First-principles data

Q: What does PBEsol give for Cd$_{3}$Be$_{2}$Se$_{4}$Te in No. 44?
A: The calculated minimum vertical band gap is 0.681 eV.

Task: estimate the EAM (force field) result for ZrTi7Au2Ag2 in I4mm (+0.75% biaxial strain in the (001) plane) (remark: doubtful: it relaxed to a cell whose proportions differ from the given one's by over 8%).
Answer: atomic volume 18.5 Å^3/atom

Task: estimate the PBEsol result for Al$_{2}$SSe$_{2}$ in No. 109 (remark: without LO-TO splitting).
Answer: highest phonon wavenumber at q = 0 (without LO–TO splitting) 497 1/cm

Task: estimate the r2SCAN+D3(BJ) result for TiPtSn2S8 in P2/m.
Answer: Pt-site bond length averaged over the 6 nearest neighbours 2.400 Å

Task: estimate the PBEsol+DMFT result for MnPt$_{2}$Al$_{4}$ in No. 166.
Answer: largest screened d-shell local moment in the paramagnetic phase 2.222 Bohr magnetons and maximum equal-time d-shell moment 2.716 Bohr magnetons

Task: estimate the HSE06+D3(BJ) result for nitrogen in No. 2 ([010] axis strained uniaxially by -1.5%).
Answer: calculated minimum vertical band gap 9.223 eV and hole conductivity effective mass (directional harmonic mean) 4.881 m_0
Measurements on N2 (Pa-3) find an optical gap of 8.5 eV (film, 6 K, VUV absorption).

Task: estimate the PBEsol result for Rb$_{2}$VI$_{5}$Br in No. 107.
Answer: maximum spin magnetic moment on a single atom 1.239 Bohr magnetons

Q: What does r2SCAN give for Cd$_{2}$SnHg$_{3}$Te$_{6}$ in No. 8 (at 4 GPa)?
A: The atomic volume is 27.0 Å^3/atom.

Q: What does r2SCAN give for Ca$_{3}$MgMo$_{4}$O$_{16}$ in No. 5 (+1.5% shear, axes [001] and [010])?
A: The average nearest-neighbor distance is 1.885 Å and the smallest first-neighbour distance of molybdenum is 1.757 Å.

Task: estimate the r2SCAN result for ordered Hf$_{0.5}$Zr$_{0.5}$IrCoTl in No. 115.
Answer: transverse sound velocity v$_{t}$ of the polycrystalline aggregate 2.026 km/s and θ$_{D}$ from the mean sound velocity 264.1 K

Q: What does mBEEF give for LaYTi$_{2}$O$_{6}$ in No. 123 (keeping the LaYSc$_{2}$O$_{6}$ lattice)?
A: The electronic density of states near the Fermi level (within about 0.2 eV) is 0.541 states/eV per atom.

Task: estimate the r2SCAN result for antiperovskite Sr$_{3}$GeO in No. 62 (+0.75% (001) biaxial strain).
Answer: cell parameter a 7.219 Å, cell length b 10.20 Å, cell parameter along the c axis 7.107 Å, density 4.461 g/cm3, average nearest-neighbor distance 2.698 Å and smallest first-neighbour distance of oxygen 2.570 Å
Experiment gives Sr3GeO (Pnma) a = 7.15, b = 10.1, c = 7.13 Å (X-ray diffraction, on the paper's own axes).

Q: What does HSE06 give for PbMgSe$_{2}$ in No. 26?
A: The optical absorption threshold at 10 per micron is 3.164 eV, the 589 nm reflectivity is 20.13 %, the optical constant n at 589 nm is 2.627, the imaginary refractive index (589 nm) is 0.000, the optical constant n at 193 nm is 1.838 and the imaginary refractive index (193 nm) is 1.629.

Q: What does PBEsol give for Al8PAs5Sb2 in R3m (+1% biaxial strain in the (11-20) plane, other dimensions held)?
A: The hole conductivity effective mass (directional harmonic mean) is 0.262 m_0, the energy difference ΔE with respect to the unstrained lattice is 2.334 meV/atom and the average in-plane stress (tensile positive) is 1.575 GPa.

Q: What does PBEsol give for La$_{2}$PdZnO$_{6}$ in No. 148?
A: The calculated minimum vertical band gap is 1.472 eV.

Task: estimate the HSE06 result for Ba$_{2}$Zn$_{2}$Ge in No. 15.
Answer: calculated bandgap energy 0.00 eV

Q: What does BLYP give for K2MoF6 in P-3m1?
A: The calculated bandgap energy is 0.00 eV.

Q: What does MACE-MPA-0 (machine-learned potential) give for lithium orthovanadate in No. 121?
A: The atomic volume is 11.2 Å^3/atom.
Measurements on Li3VO4 (Pmn21) find a volume of 10.65 Å³/atom (diffraction).

Task: estimate the LDA result for RbBeP in No. 194.
Answer: calculated minimum vertical band gap 0.607 eV

Q: What does MACE-MPA-0 (machine-learned potential) give for WAlF$_{6}$ in No. 225?
A: The G$_{VRH}$ is 43.38 GPa, the E$_{Hill}$ is 114.1 GPa, the single-crystal elastic constant C11 is 255.2 GPa, the single-crystal elastic constant C12 is 26.50 GPa, the single-crystal elastic constant C44 is 19.57 GPa and the Poisson's ratio from the Hill-averaged bulk and shear moduli is 0.315.

Q: What does PET-OMat-S (machine-learned potential) give for SC16 aluminum arsenide?
A: The atomic volume is 21.6 Å^3/atom.
Experiment gives AlAs (F-43m) a volume of 22.67 Å³/atom (diffraction).

Q: What does LDA give for SrLaZn$_{2}$Si$_{2}$ in No. 164 (+2.25% biaxial strain in (0001), no Poisson relaxation)?
A: The electronic density of states near the Fermi level (within about 0.2 eV) is 0.436 states/eV per atom.

Q: What does PET-OMat-S (machine-learned potential) give for CoCu$_{7}$ in No. 10?
A: The G$_{VRH}$ is 54.77 GPa, the E$_{Hill}$ is 146.4 GPa, the Poisson's ratio from the Hill-averaged bulk and shear moduli is 0.336, the longitudinal sound velocity v$_{l}$ (polycrystalline) is 4.978 km/s, the transverse sound velocity v$_{t}$ of the polycrystalline aggregate is 2.472 km/s and the θ$_{D}$ from the mean sound velocity is 364.2 K.

Q: What does LDA (VWN) give for La$_{6}$In$_{2}$N in No. 225?
A: The electronic density of states near the Fermi level (within about 0.2 eV) is 1.000 states/eV per atom.

Task: estimate the r2SCAN result for MgRhCo$_{2}$C in No. 123 (+2.25% biaxial strain in (001), no Poisson relaxation) (remark: doubtful).
Answer: energy difference ΔE with respect to the unstrained lattice 13.96 meV/atom and average in-plane stress (tensile positive) 8.394 GPa

Task: estimate the r2SCAN result for CuGePS in No. 160 (+4.5% shear, axes [0001] and [1$\bar{1}$00]).
Answer: average nearest-neighbor distance 2.216 Å, smallest first-neighbour distance of sulfur 2.211 Å and distance from S to its farthest first-shell neighbor 2.298 Å

Q: What does WC give for SrNiP6 in C2/m?
A: The heat of formation is -0.40 eV/atom.

Task: estimate the DD-RSH-CAM result for zirconium molybdate in No. 164.
Answer: calculated minimum vertical band gap 5.982 eV

Q: What does r2SCAN give for Y$_{5}$LiIn$_{4}$ in No. 123 ([100] axis strained uniaxially by +2.4%)?
A: The cell parameter along the c axis is 18.96 Å, the density is 5.742 g/cm3, the average nearest-neighbor distance is 3.233 Å, the smallest first-neighbour distance of indium is 3.211 Å, the distance from In to its farthest first-shell neighbor is 3.869 Å and the mean transverse strain ε$_{trans}$ is -0.931 %.

Q: What does r2SCAN give for Ba$_{2}$IrAuCd$_{4}$ in No. 38?
A: The electronic density of states near the Fermi level (within about 0.2 eV) is 0.476 states/eV per atom.

Q: What does PBEsol give for Y$_{3}$ScGa$_{4}$O$_{12}$ in No. 6?
A: The atomic volume is 10.7 Å^3/atom.

Q: What does MACE-MPA-0 (machine-learned potential) give for Lu$_{5}$SbBi$_{4}$ in No. 87?
A: The bulk modulus B$_{0}$ is 56 GPa.